Calculated properties

Formula  Space group  System  Method  Result  lab value
GeCl2  P42/mnm, #136  -  rev-vdW-DF2  computed VBM–CBM gap 1.98 eV  -
Mn2TiO4  Imma, #74  -  r2SCAN+U  magnetization M 0.00 μB per atom  Mn2TiO4 (inverse spinel, Fd-3m): saturation moment per atom = 0.071 μB (0 K)
LiSi2N3  Pna21, #33  -  HSE06  computed E_g (direct) 6.47 eV; density 3.05 g/cm³; ΔE vs. competing phases 52 meV per atom  -
Ni2P2O7  C2/m, #12  -  r2SCAN  largest local moment 1.69 μB; J_s 0.00 T; energy gain of the FM state over the most stable alternative spin configuration -7 meV per magnetic atom  -
KBe4As3  R-3m, #166  nonmagnetic calculation  r2SCAN  V/N 17.3 A^3/atom  -
strontiofluorite (SrF2)  -  -  DD-r2SCANH with spin-orbit coupling  computed VBM–CBM gap 12.42 eV  -
spinel LiV2O4  -  element: Li  r2SCAN+U  average Li insertion potential 2.40 V  -
In2AsP  P-4m2, #115  -  HSEsol  magnetization M 0.00 μB per atom  -
RbCuZrS3  Cmmm  -  r2SCAN+rVV10  relative mass loss Δm/m_0 for the first S removal step 7.1 %  -
Na2Mn(SO4)F2  P-1  -  r2SCAN  V/N 12.6 A^3/atom  -
AgCuF5  C2/c, #15  -  r2SCAN  enthalpy of formation -1.53 eV per atom  -
W6Ni16Si7  Fm-3m, #225  -  r2SCAN  enthalpy of formation -0.37 eV per atom  -
NaInTe2  I4/mcm, #140  -  r2SCANh  computed E_g (direct) 1.70 eV; density 5.14 g/cm³  -
ThOs2Ge2  P4/nmm, #129  -  r2SCAN  shear modulus 34 GPa; Young's modulus of elasticity 96 GPa  -
NaErSe2  Fd-3m, #227  -  PBE  V/N 25.4 A^3/atom  -
LiMnPO4  Pc, #7  -  r2SCAN+U  computed VBM–CBM gap 4.27 eV  -
Ruddlesden-Popper Sr3Mo2O7  I4/mmm, #139  -  r2SCAN  magnetization M 0.02 μB per atom  -
Mn2FePt4Ga  I4/mmm  -  r2SCAN  magnetization M 0.00 μB per atom  -
C6H4O4S2  P1, #1  -  r2SCAN+D4  V/N 13.1 A^3/atom  -
(H2OCl)(SO3Cl)  Cm, #8  -  r2SCAN+D4  V/N 14.5 A^3/atom  -
CaCr2Te4  Fd-3m, #227  -  r2SCAN  density 5.02 g/cm³; ΔE vs. competing phases 146 meV per atom; energy of cohesion 3.32 eV per atom  -
LiNbN2  R-3m, #166  -  r2SCAN  V/N 10.4 A^3/atom  -
CoOsTaO6  P42nm, #102  transition: Curie  r2SCAN linear response, Monte Carlo  Curie temperature from linear-response exchange parameters 303 K  -
Rb3Co4O8  C2  -  r2SCAN+U  V/N 17.3 A^3/atom  -
C6H16NBr  P21, #4  -  r2SCAN+rVV10  V/N 8.8 A^3/atom  volume = 9.36 Å³/atom (295 K, diffraction)
RbOsCl6  F-43m, #216  -  r2SCAN+rVV10  V/N 29.2 A^3/atom  -
TaOBr3  P42/mnm  -  r2SCAN+rVV10  magnetization M 0.00 μB per atom  -
InTaS3I  Pca21, #29  -  r2SCAN+rVV10  V/N 27.8 A^3/atom  -
ThRuIrAs2  P4/nmm, #129  -  r2SCAN  enthalpy of formation -0.89 eV per atom  -
RbLiSiP2  Cmme, #67  -  r2SCAN+rVV10  magnetization M 0.00 μB per atom  -
MnB2  Pbam, #55  -  r2SCAN  V/N 8.5 A^3/atom  MnB2 (P6/mmm): volume = 7.93 Å³/atom (diffraction)
Rb4Pb4Sn5  I4, #79  -  PBE  density 4.95 g/cm³; ΔE vs. competing phases -20 meV per atom; energy of cohesion 2.56 eV per atom  -